Calculated properties

compound	symmetry	case	method	remark	ω_max(Γ) [cm⁻¹]	lab value
CsLiH4SO5	Cm	-	DFT (PBE)	without LO-TO splitting	3295	-
cubic SnMg₂	-	-	DFT (PBE)	without LO-TO splitting	230	highest zone-centre phonon = 221 cm⁻¹ (antifluorite, ceramic, 300 K, Raman spectroscopy)
PdAu	R-3m	+1.6% biaxial strain in the (0001) plane	PET-MAD-S 1.6 (machine-learned potential)	without LO-TO splitting	191	-
Al₂In	I4/mmm, no. 139	-	PET-OMAD-S (machine-learned potential)	without LO-TO splitting	256	-
CuPt-type GaInAs₂	-	-	DFT (PBEsol)	without LO-TO splitting	246	-
Nb2CrN3	P-6m2	-	PET-OMat-S (machine-learned potential)	without LO-TO splitting	658	-
double perovskite WMgSr₂O₆	I4/m, no. 87	(001) biaxial strain, ε = -3.6%	DFT (PBE)	without LO-TO splitting	849	unstrained WMgSr2O6 (I4/m): highest zone-centre phonon = 857 cm⁻¹ (powder, Raman)
NbPI	P6̄m2, no. 187	lattice fixed to that of NbPBr	PBE+D3(BJ)	without LO-TO splitting	339	-